DFT results

Formula	Symmetry	System	observed	Functional	Result
normal spinel Mg2TiO4	Fd-3m	-	density 3.53 g/cm³ (298 K), a = 8.457 Å (spinel)	PBEsol	crystallographic density D$_{x}$ 3.626 g/cm^3; mean nearest-neighbor separation 1.908 angstrom; lattice parameter a 8.377 angstrom; Ti-site bond length averaged over the 4 nearest neighbours 1.839 angstrom
B2 TiRu	No. 221	-	a = 3.067 Å (B2)	PBEsol	lattice parameter a 3.044 angstrom; crystallographic density D$_{x}$ 8.766 g/cm^3; mean nearest-neighbor separation 2.636 angstrom; mean bond length at the Ti site for 8-fold coordination 2.636 angstrom
Li$_{2}$PdO$_{2}$	No. 71	under uniaxial strain of -0.75% in the [010] direction	-	LAK	elastic strain energy 0.349 meV/atom; uniaxial normal stress (compression negative) -1.048 GPa
Ta$_{3}$VC$_{2}$	No. 156	-	-	PET-MAD-S 1.6 (machine-learned potential)	stiffness matrix element C44 82.06 GPa; Poisson's ratio from the Hill-averaged bulk and shear moduli 0.287; v$_{L}$ (polycrystal) 5.429 km s⁻¹; isotropic aggregate V$_{S}$ 2.968 km s⁻¹; elastic Debye temperature θ$_{D}$ 417.9 K
FeAs2	Pnnm	-1.5% uniaxial strain along [100]	unstrained FeAs2 (marcasite, Pnnm): band gap 0.2 eV	GW (G0W0@PBEsol)	calculated band gap 0.5 eV
zinc-blende CdTe	F-43m	+3.6% biaxial strain in the (001) plane	unstrained CdTe (zincblende, F-43m): hole mass 0.66 m_e (77 K)	r2SCAN	reciprocal of the direction-averaged inverse hole effective mass 0.193 m0; elastic strain energy 10.00 meV/atom; direction-averaged in-plane stress σ$_{ip}$ (positive for tension) 1.279 GPa
wurtzite AlN	No. 186	(10$\bar{1}$0) biaxial strain, ε = -0.5%	unstrained AlN (P63mc): Poisson's ratio 0.24 (ceramic, substrate material), longitudinal speed of sound 10.92 km/s (single crystal, average of measured single-crystal elastic constants), transverse speed of sound 6.396 km/s (single crystal, average of measured single-crystal elastic constants), Debye temperature 967 K (from elastic constants, from the measured elastic constants of Gerlich)	PBEsol	Poisson's ratio from the Hill-averaged bulk and shear moduli 0.259; v$_{L}$ (polycrystal) 10.58 km s⁻¹; isotropic aggregate V$_{S}$ 6.036 km s⁻¹; elastic Debye temperature θ$_{D}$ 914.7 K
wurtzite AlAs	-	-	AlAs (F-43m): volume 22.67 Å³/atom (diffraction)	LAK	cell volume per atom 24 A^3/atom
Mg2Si	Fm-3m	-	band gap 0.77 eV (antifluorite, 0 K, indirect)	GW (G0W0@PBE)	calculated band gap 0.5 eV
zincblende InP	No. 216	-	thermal conductivity 0.67 W/(cm K), or 67 W/(m K) (zincblende, 300 K, n-type, 7e15 to 2e17 cm-3, macrocrystalline)	PBEsol	average κ$_{L}$ at room temperature 67.84 W/(m·K); lattice thermal conductivity (κ$_{xx}$ + κ$_{yy}$ + κ$_{zz}$)/3 at room temperature with one isotope per element 68.60 W/(m·K)
NaIn$_{2}$	No. 227	-	-	PBEsol	cell volume per atom 27 A^3/atom
AlB2-type ScB$_{2}$	-	pressurized to 1.5 GPa	ScB2 (P6/mmm) at ambient pressure: resistivity 55 μΩ cm (293 K, approximate, read from a figure)	r2SCAN	ρ(300 K) 9 μΩ cm